monoclinic LuTaO₄ in C2 | MACE-MPA-0 (machine-learned potential) | transverse speed of sound in a polycrystal 2.564 km/s | elastic Debye temperature 365.6 K
orthorhombic Pb₂CaFeO₄ in Pmmm | PBEsol | density of states within about 0.2 eV of the Fermi level 0.270 states/eV per atom | spin polarisation near the Fermi level -54.13 % | largest spin moment on one atom 2.912 μB
Sb4S3SeTe2, sheet | PBEsol | lattice constant a 4.016 Å | lattice constant b 6.942 Å | mean distance to the nearest neighbour 2.766 Å | height between the outermost atoms 6.945 Å | shortest distance from Se to its first shell of neighbours 2.784 Å | longest distance from Se to its first shell of neighbours 2.793 Å
cubic AlSb in F-43m, -0.5% uniaxial strain along [111] | PBE+D3(BJ) (remark: doubtful: the k-points may have missed a band edge, or a crossing of bands) | mean electron mass 0.34 electron masses [experiment: unstrained AlSb (F-43m): electron mass 0.39 m_e (300 K)]
WMoSTe3 in P3m1, +1% uniaxial strain along [1-100] | LDA | computed smallest direct gap 0.606 eV
monoclinic HfGe₂SiO₈ in Pm, +0.8% biaxial strain in the (001) plane | r2SCANh (remark: doubtful: it includes the strain energy of another functional's geometry) | energy relative to the unstrained cell 3.584 meV/atom
tetragonal SiS₂, +1.6% biaxial strain in the (001) plane | PBE | volume 23.5 Å³ per atom [experiment: unstrained SiS2 (I-42d): volume 21.34 Å³/atom (diffraction)]
MnRh2O4 in Fd-3m, +2.25% shear strain between [001] and [110] | PBE | energy relative to the unstrained cell 0.903 meV/atom | shear stress 1.154 GPa